Calculated properties

When cubic S₂Sn (space group Fd3̄m) is calculated with DFT-r2SCAN, the volume is 23.7 Å³ per atom. When tetragonal GeSbZr (space group P4/nmm) is calculated with DFT-PBEsol, the volume is 20.5 Å³ per atom. We ran DFT (LDA) on trigonal Al₃As₅Ga₅N₃ (space group P3m1) and found that its volume is 17.6 Å³ per atom. Measurements on Au2CaO4 (I41/a) find a volume of 12.86 Å³/atom (diffraction). We ran DFT-PBEsol on tetragonal Au₂CaO₄ (space group I4₁/a) and found that its volume is 12.8 Å³ per atom. Measurements on BP (F-43m) find a volume of 11.77 Å³/atom (diffraction). When wurtzite BP (space group P63mc) is calculated with DFT-PBE, the volume is 11.8 Å³ per atom. We ran DFT-PBE on rhombohedral C₂CdCoO₆ (space group R3̄) and found that its volume is 10.7 Å³ per atom. When monoclinic CdMgO₄Zn₂ (space group Pm) is calculated with SevenNet-l3i5+D3(BJ) (machine-learned potential), the volume is 13.1 Å³ per atom. We ran DFT-PBEsol on rhombohedral Ge₂PbSi (space group R3m) and found that its volume is 26.0 Å³ per atom. We ran MACE-MPA-0 (machine-learned potential) on triclinic MoSi₄W (space group P1̄) and found that its volume is 13.5 Å³ per atom. We ran MEAM (force field) on CoAl2 (space group P-3m1) (remark: doubtful: it relaxed to a cell whose proportions differ from the given one's by over 8%) and found that its volume is 13.9 Å³ per atom. In the lab, O2Sb (C2/c) shows a volume of 12.66 Å³/atom (diffraction). When clinocervantite (O₂Sb) is calculated with MACE-MPA-0 (machine-learned potential), the volume is 13.8 Å³ per atom. When tetragonal MgO₅SiZn₂ (space group P4/nmm) is calculated with DFT-PBE, the volume is 10.9 Å³ per atom.